First-principles data

InAlTe₂ (Cm) by DFT (r2SCAN) → m_e* 0.31 m0
B2 plutonium monoantimonide by PBEsol+SOC → net spin moment 2.51 μB/atom; vs expt.: PuSb (Fm-3m): saturation moment per atom = 0.34 μB (single crystal, 5 K, SQUID magnetization)
C18H4F4N4S4 (P-1) by DFT-LDA (remark: doubtful: it includes the strain energy of another functional's geometry) → formation enthalpy -0.09 eV atom⁻¹
Sr2PdAl (R3m) by DFT (PBEsol) → D(E) averaged from about 0.2 eV below to about 0.2 eV above E_F 0.803 states/eV per atom, average electron speed at the Fermi level 4.110 10⁵ m/s, Hill-averaged shear modulus G_H 6.41 GPa, Young's modulus E in the Hill approximation 17.68 GPa, single-crystal elastic constant C11 45.39 GPa, single-crystal elastic constant C12 33.67 GPa
C₆H₂₃N₃NiO₇Se (P1̄), using the C₆H₂₃N₃NiO₇S cell parameters by rVV10 → calculated band gap 1.28 eV
RuSe₄ (C2/m) by DFT (PBEsol) → D(E) averaged from about 0.2 eV below to about 0.2 eV above E_F 0.301 states/eV per atom
ZrRu₂N (P4/nmm), using the ZrNb₂N cell parameters by DFT (PBEsol) → mean nearest-neighbour distance 2.367 angstrom, d_avg (Ru site to first-shell neighbours) 2.648 angstrom
La₂Li₃AlSn₄ (P4̄m2) by PET-OMAD-S (machine-learned potential) → formation enthalpy -0.59 eV atom⁻¹